Simulation summary

Q: What does B3LYP give for scandium aluminate (R3c) (under 6 GPa)?
A: The calculated lowest direct bandgap is 7.089 eV.

Q: What does LDA (VWN) give for tetragonal lanthanum oxyfluoride (P4/nmm)?
A: The calculated lowest direct bandgap is 4.615 eV.

Q: What does DFT-PBEsol give for tin(IV) sulfide (Fd-3m)?
A: The calculated lowest direct bandgap is 1.166 eV.
In experiments on SnS2 (P-3m1), the smallest direct gap is 2.88 eV (optical measurement).

Q: What does GLLB-SC give for Cu2ZnSnS4 (I-4) (+0.5% uniaxial strain along [001])?
A: The calculated lowest direct bandgap is 1.181 eV.

Q: What does PBE0 give for zinc-blende ZnSe (F-43m)?
A: The calculated lowest direct bandgap is 2.847 eV.
In the lab, it shows a band gap of 2.7 eV (zincblende, 298 K).

Q: What does PBE+SOC give for scandium niobate (P-4m2) (under 3 GPa)?
A: The calculated lowest direct bandgap is 2.232 eV.
Experimentally, ScNbO4 (P2/c) has an optical gap of 4.8 eV (from a fit with excitons, not a Tauc plot, at room temperature, by diffuse reflectance, on a powder).

Q: What does DFT-r2SCAN give for CaSrTi2O6 (Pmm2) (-1.5% biaxial strain in the (001) plane)?
A: The calculated lowest direct bandgap is 2.938 eV.

Task: estimate the GW (G0W0@PBE) result for cubic antiperovskite lithium oxychloride ((111) in-plane biaxial strain of +2.25%).
Answer: calculated lowest direct bandgap 7.082 eV